How well do first-principles methods describe α-KNO3 (Pnma)?

### Cohesive energy
| source | value | notes |
|---|---|---|
| lab | 1804.1 kJ/mol, or 3.7396 eV per atom | enthalpy of atomisation at 298 K |
| r2SCAN+rVV10 | 3.96 eV/atom | calculated |
| PBE | 4.1 eV/atom | calculated |
| r2SCAN | 3.89 eV/atom | calculated |

### Volume
| source | value | notes |
|---|---|---|
| lab | 15.96 Å³/atom | 298 K, diffraction |
| revPBE | 18.89 Å³/atom | calculated |
| r2SCAN0 | 15.46 Å³/atom | calculated |
| PBE+D3 | 16.01 Å³/atom | calculated |
| HSEsol | 15.53 Å³/atom | calculated |
| LDA | 13.96 Å³/atom | calculated |
| revPBE+D3 | 16.66 Å³/atom | calculated |
| PBE | 16.98 Å³/atom | calculated |
| HSE06+D3 | 15.45 Å³/atom | calculated |
| PBE0 | 16.46 Å³/atom | calculated |
| RPBE | 19.02 Å³/atom | calculated |
| r2SCAN | 15.52 Å³/atom | calculated |
| r2SCANh | 15.5 Å³/atom | calculated |
| HSE06 | 16.48 Å³/atom | calculated |
| PBEsol | 15.75 Å³/atom | calculated |

### Density
| source | value | notes |
|---|---|---|
| lab | 2.109 g/cm³ | specific gravity |
| lab | 2.1 g/cm³ | specific gravity |
| lab | 2.1106 g/cm³ | 273 K |
| r2SCAN+rVV10 | 2.26 g/cm³ | calculated |
| r2SCANh | 2.17 g/cm³ | calculated |
| HSE06+D3 | 2.17 g/cm³ | calculated |
| HSE06 | 2.04 g/cm³ | calculated |
| PBE | 1.98 g/cm³ | calculated |
| r2SCAN | 2.16 g/cm³ | calculated |

### Formation energy
| source | value | notes |
|---|---|---|
| lab | -117.76 kcal/mol, or -1.0213 eV/atom | formation enthalpy, niter, 298 K |
| PBE | -1.009 eV/atom | calculated |
| r2SCAN | -1.059 eV/atom | calculated |
| PBE+D3 | -1.077 eV/atom | calculated |
| r2SCAN+D3 | -1.095 eV/atom | calculated |
| PBEsol | -1.108 eV/atom | calculated |
| B3LYP | -0.968 eV/atom | calculated |
| PBE0 | -0.985 eV/atom | calculated |
| LDA | -1.337 eV/atom | calculated |
| r2SCAN+D4 | -1.088 eV/atom | calculated |
| revPBE | -0.894 eV/atom | calculated |
| HSE06 | -0.983 eV/atom | calculated |
| r2SCAN+rVV10 | -1.109 eV/atom | calculated |
| HSEsol | -1.063 eV/atom | calculated |
| r2SCANh | -1.039 eV/atom | calculated |

### Young's modulus
| source | value | notes |
|---|---|---|
| lab | 18.9 GPa | - |
| r2SCAN | 23.7 GPa | calculated |
| r2SCAN+rVV10 | 27 GPa | calculated |